Calculated properties

MnIn (space group No. 123) was studied in PBEsol+DMFT, where its maximum long-time d-shell magnetic moment in the paramagnetic phase equals 3.164 μB and its maximum equal-time d-shell moment equals 3.385 μB.
Within PBEsol+SOC, Rb<sub>2</sub>Na<sub>2</sub>SeTe (space group No. 99) is found to have an enthalpy of formation of -1.0 eV atom⁻¹.
Within optB88-vdW, Ba<sub>2</sub>SrTe<sub>3</sub> (space group No. 164) is found to have a computed bandgap energy of 1.6 eV.
CdRhNiIn (space group F-43m) was studied in HISS, where its D(E) averaged from about 0.2 eV below to about 0.2 eV above E<sub>F</sub> equals 0.419 states/eV per atom and its Fermi-surface average of v<sub>F</sub> equals 6.303 10⁵ m/s.
Within r²SCAN, Be3ZnO4 (space group I-42m) is found to have an average volume per atom of 8 Å³ per atom.
Within r²SCAN, TiV<sub>2</sub>Si<sub>6</sub> (space group No. 21) is found to have an electron-phonon coupling constant λ of 0.234 and a conduction-electron mean free path at 300 K of 12.81 nm.
Zr<sub>2</sub>InN (space group No. 160) was studied in r²SCAN, where its average volume per atom equals 17 Å³ per atom.
AlN (space group F-43m) (+1.5% uniaxial strain along [001]) was studied in DD-RSH-CAM, where its computed minimum direct band gap equals 6.212 eV. As measured, AlN (F-43m) has a smallest direct gap of 5.93 eV (film, spectroscopic ellipsometry).
Within PBEsol, Ga3AlAs4 (space group P3m1) (remark: doubtful) is found to have a lattice contribution to the c-axis thermal conductivity at 300 K of 24.22 W/mK.
CuInAl<sub>3</sub>GaS<sub>8</sub> (space group No. 160) was studied in SevenNet-0 (machine-learned potential), where its enthalpy of formation equals -0.8 eV atom⁻¹.
CrB-type NbB (space group No. 63) was studied in LDA, where its D(E) averaged from about 0.2 eV below to about 0.2 eV above E<sub>F</sub> equals 0.239 states/eV per atom and its Fermi-surface average of v<sub>F</sub> equals 6.020 10⁵ m/s.
YNiP<sub>2</sub> (space group No. 119) was studied in HSE06, where its C13 equals 76.91 GPa, its C33 equals 230.1 GPa, its C44 equals 102.3 GPa, its VRH Poisson's ratio equals 0.224, its polycrystalline longitudinal sound velocity equals 6.778 km/s and its shear sound speed (polycrystalline) equals 4.041 km/s.